## Sr2ZrSnO6 (space group C2/m), on the lattice of Sr2ZrTiO6
DSH results
calculated electronic band gap: 7.69 eV

## rhombohedral HfTi2Cr2N5 (space group #160), ε_biax = -2.4% in the (10-10) plane
DFT-r2SCAN results
out-of-plane strain normal to (10-10): 1.462 %

## tetragonal Y4AlBi5 (space group #87)
DFT-r2SCAN results
E_f: -0.77 eV per atom

## monoclinic hafnium dioxide (space group #14), -2.25% biaxial strain parallel to (001), zero out-of-plane strain
HSE06@PBE results
calculated smallest valence-to-conduction band gap at the same k-point: 6.006 eV
measured: unstrained HfO2 (monoclinic, P21/c): smallest direct gap 5.61 eV (powder, 300 K, diffuse reflectance)

## Ge3Sn8C (space group P3m1), +3% biaxial strain in the (0001) plane
DFT-PBEsol results
average volume per atom: 29.7 Å3/atom

## Y2Pt3PdGa2 (space group P3m1)
r2SCAN+SOC results
E_f: -1.08 eV per atom

## Ti2GaN (space group R-3m)
DFT-PBEsol results
c13: 100.9 GPa
c33: 294.4 GPa
c44: 101.7 GPa
Poisson's ratio (Hill): 0.243
polycrystalline longitudinal sound velocity: 7.208 km/s
transverse elastic wave velocity in the polycrystal: 4.199 km/s

## rhombohedral Cu3Pb (space group #166)
PET-OMat-S (machine-learned potential) results
isotropic shear modulus μ (Hill approximation): 18.74 GPa
VRH Young's modulus: 52.52 GPa
E − E(Pmmn): -37.18 meV/atom
Poisson's ratio (Hill): 0.402
polycrystalline longitudinal sound velocity: 3.313 km/s
transverse elastic wave velocity in the polycrystal: 1.343 km/s

## rhombohedral Y4Zn2Al (space group #166)
AM05 results
density of electronic states g(E) within roughly 0.2 eV on either side of the Fermi level: 1.159 states/eV per atom

## rhombohedral V4N3 (space group #166)
DFT-PBEsol results
average volume per atom: 9.3 Å3/atom

## cubic Ti3W5 (space group #229)
HSE03+SOC results
average volume per atom: 15.8 Å3/atom

## Fe3Sn2 (space group R-3m)
PBEsol+DMFT results
calculated electronic band gap: 0.00 eV

## monoclinic Hf2IrPdSi2 (space group #14)
DFT-r2SCAN results
density of electronic states g(E) within roughly 0.4 eV on either side of the Fermi level: 0.420 states/eV per atom

## Ga2Al3AsSb4 (space group Cm), +2% uniaxial strain along [010]
sX-LDA results
calculated smallest valence-to-conduction band gap at the same k-point: 0.733 eV

## rhombohedral Ba2CoB2O6 (space group #166), +3.6% biaxial strain parallel to (0001), zero out-of-plane strain
DFT-PBEsol results
remark: doubtful: the average over energy may be far from the value at the Fermi level itself, and can even change the other way
density of electronic states g(E) within roughly 0.4 eV on either side of the Fermi level: 0.333 states/eV per atom

## tetragonal carbon disulphide (space group #136), pressure: 2 GPa
DD-PBE0 results
calculated electronic band gap: 4.22 eV